Calculated properties

r²SCAN+rVV10 shifted to the HSE06 gap run on orthorhombic BaPrCuTe3 (Cmcm) finished: refractive index n (λ → ∞) = 2.85, ε_∞ = 8.13, refractive index at a wavelength of 589 nm = 3.26, optical anisotropy Δn in the long-wavelength limit = 0.112, refractive-index anisotropy at 589 nm = 0.287, direct optical absorption onset E_onset at 1 μm⁻¹ = 1.73 eV
r²SCAN run on trigonal Zr6CN2 (P-31m) finished: N(E_F) = 0.50 per eV per atom
r²SCAN+U run on betaII-Li2MnSiO4 finished: Néel temperature = 7.4 K, mean-field ordering temperature = 16 K, T_CW = -24 K, magnon band width = 2.0 meV, fastest spin-wave speed = 1.3 km s⁻¹; vs expt.: Néel temperature 12 K (from the magnetic susceptibility, on a powder)
r²SCAN run on monoclinic CuNb2Te4 (Pm) finished: formation energy per atom = -0.4 eV per atom
r²SCAN + spin-orbit coupling run on monoclinic CH5O3P (P2_1/c) finished: spin splitting of the valence band = 0.00 meV, linear-in-k valence-band spin-splitting parameter = 0.00 eV Å, SOC-induced conduction-band spin splitting = 0.00 meV, spin-splitting parameter α of the conduction band = 0.00 eV Å
r²SCAN run on Ba2AgAl (P21/m) finished: reflectance dip wavelength = 400 nm, reflectivity at the dip wavelength = 39 %
r²SCAN+rVV10 run on monoclinic Sr6SeS5 (C2/m) finished: elastic constant C44 = 44.0 GPa, elastic constant C55 = 44.0 GPa, elastic constant C66 = 35.2 GPa, elastic constant C15 = -12.4 GPa, elastic constant C25 = 12.3 GPa, elastic constant C35 = 0.0 GPa
r²SCAN run on tetragonal Y2ScMg3 (P4/mmm) finished: formation energy per atom = -0.1 eV per atom
r²SCAN run on tetragonal Mg6AuSn (P4/mmm) finished: formation energy per atom = -0.2 eV per atom
r²SCAN run on monoclinic CaPtAs2 (P2/m) finished: average Bader volume of Ca = 13.8 Å³, average Bader volume of Pt = 25.6 Å³, average Bader volume of As = 23.8 Å³
r²SCAN run on monoclinic Na3Li2AtO6 (C2/m) finished: a-axis hole effective mass = 3.1 m0, hole effective mass along the b axis = 3.7 m0
r²SCAN+rVV10 shifted to the HSE06 gap run on rhombohedral Cu2PtBr6 (R-3) finished: refractive index n (λ → ∞) = 2.75, ε_∞ = 7.54, refractive index at a wavelength of 589 nm = 3.83, optical anisotropy Δn in the long-wavelength limit = 0.425, refractive-index anisotropy at 589 nm = 0.715, direct optical absorption onset E_onset at 1 μm⁻¹ = 1.88 eV